Simulation summary

Task: estimate the mBEEF result for Ta3NbW2C3 (space group P3m1) (ordered P3m1 structure with 12% unlike-atom pairs).
Answer: calculated E_gap 0.00 eV

Task: estimate the DFT (PBEsol) result for Pt2PSb2Cl (space group P21).
Answer: ΔHf -0.41 eV/atom

Task: estimate the DFT (PBEsol) result for SrLaRu2Pb2 (space group P4mm).
Answer: lowest ω_opt(Γ) (< 0 if imaginary) 58.39 1/cm

Task: estimate the DFT (PBEsol) result for Zr5Ir4Co (space group P4/mmm).
Answer: ΔHf -0.70 eV/atom

Task: estimate the DFT-LDA result for Ag2B2SSe3 (space group P1) (P1 order with 42% unlike pairs).
Answer: calculated E_gap 1.83 eV

Q: What does DFT (PBEsol) give for ordered In0.75Ga0.25P0.75As0.25 (space group Cm) (keeping the In3GaP3Sb lattice)?
A: The median of the optical transition energies is 3.091 eV.

Task: estimate the DFT (PBEsol) result for Si5S6 (space group C2/m) (under uniaxial strain of -1.6% in the [100] direction).
Answer: volume 16.8 Å³ per atom

Q: What does DFT (PBEsol) give for Rb2SI4 (space group I4/mmm) (remark: doubtful)?
A: The reciprocal of the direction-averaged inverse hole effective mass is 0.703 m_e.

Q: What does DFT-LDA give for MnCoPd2Ni2 (space group P2/m)?
A: The magnetic moment per atom is 1.05 μ_B/atom.

Task: estimate the MS-PBEl result for CaAs (space group P-62m).
Answer: ΔHf -1.13 eV/atom

Task: estimate the DFT (PBEsol) result for GaAl4NAs4 (space group Imm2).
Answer: ΔHf -0.42 eV/atom

Task: estimate the DFT (PBEsol) result for TlSbF4 (space group C2).
Answer: volume 19.2 Å³ per atom
Measurements on TlSbF4 (P21/c) find a volume of 18.04 Å³/atom (diffraction).